[r²SCAN] Ta5NbC3N3 (Amm2), (010) surface, 13.6 Å film: work function = 4.53 eV
[DFT-LDA] RhCo (#59), (100) surface plane, 5.2 Å slab: work function = 5.01 eV
[GGA-PBEsol] Nb2SnS (#44), (010) surface plane, 3.5 Å slab (remark: doubtful): work function = 4.84 eV
[revPBE] MnP-type platinum monogermanide (#62), (010) surface plane, 9.2 Å slab: work function = 4.64 eV
[PBEsol+SOC] ScNb (#187), (11-20) surface plane, 4.6 Å slab: work function = 3.34 eV
[GGA-PBEsol] Ag2CoSn (#216), (110) surface plane, 4.5 Å slab: work function = 4.37 eV
[r²SCAN] Th2Cu, (101) slab, film thickness ~9 Å: work function = 3.15 eV
[r2SCAN+SOC] HfZrN (#31), (100) surface plane, 8.2 Å slab: work function = 3.19 eV
[GGA-PBEsol] FeCoTe2, Cu substitutional on Fe (CuFe) in a sheet, with 11.1% copper and +0.75% equibiaxial strain in the sheet plane (remark: doubtful: the cells may be in different spin or electronic states, so their differences needn't come from the stated change): work function = 4.16 eV
[GGA-PBEsol] ScNbN2Br2, C substitutional on N (CN) (site 2 of 2) in a sheet, 12.5% C doping (remark: doubtful): work function = 6.92 eV
[r²SCAN] InSe, Sn substituting for In in a sheet, 1 in 24: work function = 4.47 eV
[DFT-LDA] ordered Nb0.5Ta0.5C (#123), (110) surface plane, 11.2 Å slab: work function = 4.00 eV
[DFT-LDA] corundum-type Ti2O3 (R-3c), (0001) surface, 9.3 Å film: work function = 2.72 eV; vs expt.: Ti2O3 (R-3c): work function 3.9 eV (single crystal, (10-12) face, UHV cleaved)
[DFT-LDA] WMoSe2Te2 (Pmn21), sheet, 3 layers (remark: doubtful): work function = 4.63 eV
[PW91] α-tungsten diphosphide, (100) surface plane, 3.7 Å slab: work function = 4.57 eV
[GGA-PBE] rutile VO2 (P42/mnm), (100) surface, 11.3 Å film: work function = 5.46 eV; vs expt.: VO2 (P21/c): work function 4.81 eV
[GGA-PBE] WPb2 (#180), (0001) surface plane, 5.1 Å slab: work function = 3.96 eV
[GGA-PBEsol] PdNiGe (P4/nmm), (100) surface, 5.4 Å film: work function = 4.69 eV
[GGA-PBEsol] IrCuAl2 (P63mc), (10-10) surface, 10.8 Å film: work function = 4.25 eV
[r2SCAN+SOC] HfTi2NbN4 (#12), (010) surface plane, 6.1 Å slab: work function = 3.15 eV
[DFT-LDA] niobium, (110) surface plane, 7.0 Å slab: work function = 4.79 eV; vs expt.: work function 4.63 eV ((110) face)
[DFT-LDA] SbNbSe4 (#10), ultrathin sheet, 1L: work function = 5.55 eV
[GGA-PBEsol] L12 Pd3Fe (#221), (111) surface plane, 4.4 Å slab: work function = 5.19 eV
[GGA-PBEsol] MoGeSi (#11), (010) surface plane, 5.1 Å slab: work function = 4.69 eV